formula & space group & system & measured & theory & mean atomic volume [Å³ per atom] \\
\hline
V3Ni & Pm-3n & - & - & DFT-PBEsol & 12.2 \\
Pt$_2$Sn$_3$ & P2$_1$/m & - & Pt2Sn3 (P63/mmc): volume = 21.08 Å³/atom (diffraction) & DFT-r2SCAN & 22.9 \\
monoclinic barium bismuthate & C2/m & +1.5% uniaxial strain along [001] & unstrained BaBiO3 (C2/m): volume = 16.51 Å³/atom (diffraction) & DFT-HSE06 & 16.5 \\
Al2MoC2 & P-6m2 & - & - & DFT-PBEsol & 11.7 \\
Cd2Zn2SeTe3 & P-4m2 & - & - & DFT-HSE06 & 30.4 \\
C$_4$H$_2$N$_4$S$_4$ & C2/c & at 4.5 GPa & C4H2N4S4 (C2/c) at ambient pressure: volume = 15.05 Å³/atom (291 K, diffraction) & HSE06+D3 & 12.0 \\
CsHgBr$_3$ & Pm$\bar{3}$m & - & volume = 38.42 Å³/atom (diffraction) & optB88-vdW & 35.3 \\
MgB$_2$SiN$_4$ & I$\bar{4}$2m & - & - & DFT-PBEsol & 8.1 \\
AgLiIn$_2$Te$_4$ & C2 & - & - & PET-OMat-S+D3(BJ) (machine-learned potential) & 32.7 \\
FeNi$_3$S$_4$ & P$\bar{4}$3m & - & - & PET-OMat-S (machine-learned potential) & 16.9 \\
HfTiAu$_2$Cu$_2$In$_2$ & I$\bar{4}$ & - & - & DFT-PBEsol & 17.2 \\
HfScZn$_4$ & P6$_3$mc & - & - & DFT-r2SCAN & 16.3 \\
Ir2Pt2Ni3Al7 & P4/mmm & - & - & MACE-MPA-0 (machine-learned potential) & 13.2 \\
ZrCo$_2$Sb$_2$ & P$\bar{3}$m1 & at 3 GPa & - & DFT-PBEsol & 17.4 \\
CuBiS2 & I-42d & - & CuBiS2 (Pnma): volume = 21.81 Å³/atom (diffraction) & vdW-DF & 27.0 \\
C$_2$H$_8$N$_2$ & P2$_1$/c & at 1 GPa & C2H8N2 (P21/c) at ambient pressure: volume = 6.74 Å³/atom (296 K, diffraction) & r2SCAN+D3(BJ) & 6.4 \\
Mn$_4$Rh$_4$CuIr$_3$Si$_4$ & P$\bar{4}$3m & - & - & MACE-MPA-0 (machine-learned potential) & 13.3 \\
SnGe5Se5Te & P2/m & at 1 GPa & - & DFT-PBEsol & 22.6 \\
α-silver gallium oxide & - & - & AgGaO2 (Pna21): volume = 13.59 Å³/atom (293 K, diffraction) & LAK & 12.6 \\
Co$_8$Pt & I4/mmm & +0.5% uniaxial strain along [110] & - & MEAM (force field) & 11.7 \\
Ca$_2$Cu$_3$Ga & R$\bar{3}$m & - & - & DFT-r2SCAN & 17.7 \\
HfSc3Ru6Ni2 & R3m & - & - & SOGGA11 & 15.9 \\
HfTaVN$_3$ & P3m1 & - & - & DFT-PBEsol & 10.1 \\
CaPdSn & P2$_1$/c & - & - & DFT-PBEsol & 23.3 \\
LiNbO3-type zinc metatitanate & R3c & +3.6% uniaxial strain along [0001] & - & DFT-HSE06 & 10.5 \\
Sr$_2$Au$_{10}$AlGa & P$\bar{4}$m2 & -1% uniaxial strain along [001] & - & PET-OMat-S (machine-learned potential) & 20.2 \\
RhCu$_3$Ag$_2$ & Amm2 & - & - & PET-OMat-S (machine-learned potential) & 14.2 \\
MgIr2O6 & Cmmm & - & - & MACE-MPA-0 (machine-learned potential) & 11.1 \\
Ni$_2$CuGa & P4/mmm & - & - & SCAN+rVV10 & 11.1 \\
Hf$_5$IrGa$_2$ & I4/mmm & - & - & DFT-r2SCAN & 18.6 \\
In$_6$P$_3$AsSb$_2$ & P3m1 & - & - & DFT-r2SCAN & 29.2 \\
B2 rhodium aluminide & - & - & - & DFT-PBEsol & 13.3 \\